Simulation summary

L12-ordered PtFe3 by PBE → total magnetic moment per atom 2.13 μB per atom; vs observed: saturation moment per atom 2.15 μB
As12 Cr2 Fe1 [P21/c] by PBE → total magnetic moment per atom 0.28 μB per atom
N1 Pr1 [Fm-3m], (001)-plane biaxial strain: +1%, cell clamped out of plane by r²SCAN → total magnetic moment per atom 0.99 μB per atom
LiMnO2 [Fddd], -2.25% biaxial strain in the (001) plane by PBEsol → total magnetic moment per atom 0.00 μB per atom